PBE+D3(BJ) predicts that alpha-quartz SiO2 (P3221) (at 10 GPa) has a computed minimum direct band gap of 6.433 eV. Measurements on SiO2 (P42/mnm) at ambient pressure find an optical gap of 8.75 eV (single crystal, 290 K, optical absorption threshold).
PBEsol predicts that a free-standing 2D crystal of ordered TiSe0.25S1.75 (uniaxial Δa/a0 = +1.5% at fixed transverse dimensions, with a the shortest lattice vector) (remark: doubtful: the gap is so narrow that the bands may be crossed or inverted) has a computed minimum direct band gap of 0.025 eV.